Computed values

HSE06 gives ZnTa2O6 (space group Pbcn) a theoretical smallest direct gap of 5.57 eV. Experimentally, it has a band gap of 4.36 eV.

r²SCAN gives a (010)-oriented surface of orthorhombic TiCoB3 (space group Cmcm) (without spin polarization) a surface formation energy of 2.85 J m⁻².

the study of adsorption in HSE06+D4 (starting from r2SCAN+rVV10's structures) predicts that the (010) surface of OsSbS (space group P21/c) has a ΔE_ads(CO) at the HSE06-D4 level of -2.60 eV.

r2SCAN+rVV10 predicts that rhombohedral Na4BaBi2 (space group R-3m) has a K0 of 23 GPa.

r²SCAN gives antifluorite Rb2O (space group Fm-3m) a ΔHf of -1.06 eV per atom. In experiments on it, the formation enthalpy is -339 kJ/mol (298 K).

r²SCAN gives F in an interstitial position (F_i) in hexagonal Co4Ni3 (space group P6_3/m) a F binding energy (one added atom) of -0.74 eV, an effective volume of one added fluorine atom of 16.6 Å^3 and a Δμ_tot of the cell upon incorporation of a single F atom of 1.42 Bohr magnetons.

r2SCAN+rVV10 gives tetragonal Ca2AgO2Br2 (space group I4/mmm) a K0 of 54 GPa.

r2SCAN+U gives trigonal NiTi5Nb18O36 (space group P3) (remark: the magnetic order is undecided) a maximum atomic magnetic moment μ_max of 1.67 Bohr magnetons and a magnetic polarization J of 0.00 T.

r²SCAN predicts that orthorhombic LaIn2 (space group Imma) has a magnetic moment of 0.13 μB per atom.

r²SCAN gives rhombohedral Ir3Te8 (space group R-3) a ΔHf of -0.29 eV per atom.

r2SCANh gives rhombohedral Bi7ScGe6O24 (space group R3) a theoretical electronic band gap of 4.89 eV.

r²SCAN gives monoclinic Pd5S2 (space group C2/c) a K0 of 133 GPa.

r²SCAN predicts that triclinic ScMoO4 (space group P-1) (without spin polarization) has a mean atomic volume of 11.5 Å³/atom.

r²SCAN gives the (112) surface of Ti4MoIr3 (space group I4/mmm) a surface formation energy of 2.70 J m⁻².

r2SCAN+rVV10 gives cubic BaWO3 (space group Pm-3m) a ΔHf of -2.65 eV per atom.

RPBE predicts that a (101)-oriented surface of orthorhombic ScCoSn (space group Pnma) has an Ead of N using RPBE of -0.80 eV.

the study of adsorption in HSE06+D4 (starting from r2SCAN+rVV10's structures) gives a (11-20)-oriented surface of trigonal ordered ZnTe0.8Se0.2 (space group P3m1) a HSE06+D4 adsorption energy of sulfur of 0.63 eV.

HSE06 gives monoclinic Ag2BeSiS4 (space group Pc) a theoretical smallest direct gap of 3.59 eV and a theoretical band gap with SOC of 3.55 eV.

HSE06 predicts that cubic strontium stannate has a ΔHf of -2.24 eV per atom.

r²SCAN predicts that monoclinic Y4Se3S2 (space group C2/m) has a mean atomic volume of 25.6 Å³/atom.

r²SCAN gives a neutral Pt vacancy defect (Vac_Pt) in cubic Li2PtAl (space group F-43m) (Pt-rich growth conditions) a formation energy E_f of 2.95 eV.

HSE06 predicts that orthorhombic CsHgScTe3 (space group Cmcm) has a theoretical smallest direct gap of 1.50 eV and a theoretical band gap with SOC of 1.24 eV.

G0W0 with the Bethe-Salpeter equation (from r2SCAN) predicts that monoclinic Ta3O6N (space group Cm) has a lowest direct exciton energy (G0W0+BSE) of 3.60 eV and a theoretical binding energy of the exciton associated with the optical gap of 0.38 eV.

r²SCAN gives a (211)-oriented surface of tetragonal Th2MgGe2 (space group P4/mbm) a WF of 3.49 eV.

r²SCAN predicts that orthorhombic Zr3CBi (space group Cmcm) has a K0 of 125 GPa.

r²SCAN gives a (203)-oriented surface of tetragonal TaVW (space group P4/nmm) a surface formation energy of 2.95 J m⁻².

r2SCAN, against HSE06's band edges predicts that interstitial Ni in weberite-type La3TaO7 (space group Cmcm) has a donor CTL below the CB minimum of 1.33 eV and a distance of the deepest charge transition level from the closer band edge of 1.65 eV.

r²SCAN gives a (0001)-oriented surface of trigonal La9Al3N2 (space group P-3m1) (remark: on (0001), next to Al and La) a final-state energy for H2 dissociation onto adjacent sites (r2SCAN) of -1.57 eV.

r²SCAN predicts that Cu2MnAl Heusler alloy (space group Fm-3m) has a K0 of 131 GPa. When Cu2MnAl (Fm-3m) is measured, the bulk modulus is 109.9 GPa (300 K, from the elastic constants measured by Michelutti et al.).

r²SCAN gives orthorhombic Zr4Ga3Ge (space group Pmm2) a density of 7.04 g/cm^3, an energy relative to the most stable decomposition products of -1 meV atom⁻¹, a cohesive energy of the solid of 5.19 eV per atom and a total density of states (TDOS) at EF of 0.48 per eV per atom.

HSE06 gives Cu2SnSe2S (space group Cc) a magnetic moment of 0.00 μB per atom.

r²SCAN predicts that triclinic RuCuGe24Si32P6 (space group P1) has a modulus of rigidity of 53 GPa and a Young's modulus E of 131 GPa.